DFT results

We ran the RPA on formation and cohesion (on PBEsol's orbitals) on Y$_{2}$CdGe$_{2}$ in P4/mbm, No. 127 and found that its energy of formation from the elements within the RPA is -0.81 eV atom⁻¹ and its cohesive energy E$_{coh}$ from ACFDT-RPA is 4.07 eV atom⁻¹. We ran the RPA on formation and cohesion (on PBEsol's orbitals) on beta-strontium disilicide in I4$_{1}$/amd, No. 141 and found that its energy of formation from the elements within the RPA is -0.36 eV atom⁻¹ and its cohesive energy E$_{coh}$ from ACFDT-RPA is 3.76 eV atom⁻¹. In experiments on it, the formation enthalpy is -120.9 kJ/mol (298 K, Knudsen effusion mass spectrometry and weight loss). We ran the RPA on formation and cohesion (on PBEsol's orbitals) on caesium iodate in R3m, No. 160 and found that its energy of formation from the elements within the RPA is -1.02 eV atom⁻¹ and its cohesive energy E$_{coh}$ from ACFDT-RPA is 2.80 eV atom⁻¹. Experimentally, CsIO3 (phase not stated) has a formation enthalpy of -525.9 kJ/mol, or -1.09 eV/atom (298 K). We ran the RPA on formation and cohesion (on PBEsol's orbitals) on Li9BN4 in P2/m and found that its energy of formation from the elements within the RPA is -0.60 eV atom⁻¹ and its cohesive energy E$_{coh}$ from ACFDT-RPA is 3.31 eV atom⁻¹. We ran the RPA on formation and cohesion (on PBEsol's orbitals) on Tc$_{4}$Al$_{11}$ in P$\bar{1}$, No. 2 and found that its energy of formation from the elements within the RPA is -0.48 eV atom⁻¹ and its cohesive energy E$_{coh}$ from ACFDT-RPA is 4.66 eV atom⁻¹. We ran the RPA on formation and cohesion (on PBE's orbitals) on Be$_{2}$PN$_{3}$ in Cmc2$_{1}$, No. 36 and found that its energy of formation from the elements within the RPA is -1.08 eV atom⁻¹ and its cohesive energy E$_{coh}$ from ACFDT-RPA is 5.11 eV atom⁻¹. When ScNi$_{2}$Al in Fm$\bar{3}$m, No. 225 is calculated with the RPA on formation and cohesion (on PBEsol's orbitals), the energy of formation from the elements within the RPA is -0.61 eV atom⁻¹. We ran the RPA on formation and cohesion (on PBEsol's orbitals) on LaNiSn$_{2}$ in Cmcm, No. 63 (remark: from white Sn) and found that its energy of formation from the elements within the RPA is -0.73 eV atom⁻¹. We ran the RPA on formation and cohesion (on PBEsol's orbitals) on Pd$_{2}$AgSn in Fm$\bar{3}$m, No. 225 (remark: from white Sn) and found that its energy of formation from the elements within the RPA is -0.46 eV atom⁻¹. When LaB$_{2}$N$_{3}$ in P6$_{3}$/mcm, No. 193 is calculated with the RPA on formation and cohesion (on PBEsol's orbitals), the energy of formation from the elements within the RPA is -1.28 eV atom⁻¹. When YRhSn in P$\bar{6}$2m, No. 189 is calculated with the RPA on formation and cohesion (on PBEsol's orbitals) (remark: from white Sn), the energy of formation from the elements within the RPA is -0.98 eV atom⁻¹. When LiInSi$_{2}$O$_{6}$ clinopyroxene is calculated with the RPA on formation and cohesion (on PBEsol's orbitals) (remark: from fcc In), the energy of formation from the elements within the RPA is -2.63 eV atom⁻¹. When B-type yttrium(III) oxide is calculated with the RPA on formation and cohesion (on PBEsol's orbitals), the energy of formation from the elements within the RPA is -3.84 eV atom⁻¹ and the cohesive energy E$_{coh}$ from ACFDT-RPA is 6.89 eV atom⁻¹. As measured, Y2O3 (Ia-3) has a formation enthalpy of -1905.3 kJ/mol (298 K) and a cohesive energy of 7.21 eV per atom (with the zero-point motion left in, extrapolated to 0 K, from enthalpies of formation and atomisation). When Pt2SnSi in Pmmn is calculated with the RPA on formation and cohesion (on PBEsol's orbitals) (remark: from white Sn), the energy of formation from the elements within the RPA is -0.60 eV atom⁻¹. When half-Heusler ScNiSb is calculated with the RPA on formation and cohesion (on PBE's orbitals), the energy of formation from the elements within the RPA is -0.97 eV atom⁻¹ and the cohesive energy E$_{coh}$ from ACFDT-RPA is 4.42 eV atom⁻¹. We ran the RPA on formation and cohesion (on PBEsol's orbitals) on LaY$_{2}$GaO$_{6}$ in Cmc2$_{1}$, No. 36 and found that its energy of formation from the elements within the RPA is -3.38 eV atom⁻¹.